Computed values

| Formula | Symmetry | System | measured | Functional | Result |
|---|---|---|---|---|---|
| FePtNi6 | P4/mmm | neutral Pt-on-Ni antisite defect (Pt_Ni) (next to 4 Fe and 8 Ni), 32 atoms per supercell, pure elements as reference | - | DFT (PBEsol) | defect formation enthalpy ΔHf -0.19 eV |
| TiNbGe2 | Cmmm | (010) face, t_film = 9.4 Å | - | DFT (PBEsol) | mean distance to the closest neighbouring atom 2.605 Å; film thickness t from the outermost nuclear positions 7.021 Å; shortest interatomic contact 2.585 Å |
| TaWSe4 | C2/m | 2D sheet, number of layers: 1 | - | DFT (PBE) | near-Fermi-level density of states (DOS, window half-width ≈ 0.2 eV) 0.555 states/eV per atom |
| 1T-TiSe2 | P-3m1 | - | volume 21.60 Å³/atom (diffraction) | r²SCAN+D3(BJ) | volume 21.8 A^3/atom |
| MoAl12 | Im-3 | neutral Al vacancy defect (Vac_Al), 26-atom cell, Al-rich growth conditions | - | DFT (PBEsol) | defect formation enthalpy ΔHf 1.77 eV |
| Ba2Sr2IrRhO8 | Amm2 | - | - | DFT (PBEsol) | mean Rh–neighbor distance (6 nearest neighbors) 2.005 Å |
| Hf3CoRu2B3 | Amm2 | - | - | DFT (LDA) | ΔE_mix vs. P-62m HfRuB and P-62m HfCoB 7.899 meV per atom |
| Al3As2Sb | Imm2 | (100) face, t_film = 6.2 Å | - | DFT (PBEsol) | surface energy σ 0.77 J/m² |